| formula | symmetry | functional | result | measured |
|---|---|---|---|---|
| α-lead monoxide | #129 | r2SCAN+rVV10 | volume 19.9 Å³ per atom | volume 19.68 Å³/atom (77 K, diffraction) |
| LaSi3N5 | #19 | r2SCAN+rVV10 | shear modulus 103 GPa; Young's modulus 258 GPa | Young's modulus 246 GPa (ceramic) |